Crystal; Symmetry; System; Functional; Volume [Å³/atom]; measured
GaCl2I; C2/m; -; HSE06+D3; 37.1; -
Sn4PbGeSi2; Cm, monoclinic; (001)-plane biaxial strain: +1.5%; HSEsol; 29.5; -
In6N3PAs2; P31m, trigonal; at 4 gigapascals; r²SCAN+D3(BJ)-ATM; 20.0; -
MgAg2SiTe4; I-42m, tetragonal; -; HSE06 hybrid DFT; 31.4; -
Zn4S3Te; I-42m; -; r2SCAN meta-GGA; 21.6; -
HgAl2PbBr4; C2/m, monoclinic; -; HISS+SOC; 34.1; -
Rh3In4; R-3m; -; DFT (PBEsol); 18.0; -
Ca2ScSe3; C2/m, monoclinic; -; HSEsol; 23.0; -
Mg2Sc2Ag3; R-3m, rhombohedral; -; r2SCAN meta-GGA; 20.5; -
KNa2VO4; I-42m, tetragonal; -; vdW-DF3-opt2; 15.0; -
L10 TaIr; -; -; SCAN; 15.4; TaIr (Pmma): volume = 15.47 Å³/atom (diffraction)
In4GaAlP6; P3m1; -; DFT (PBEsol); 23.6; -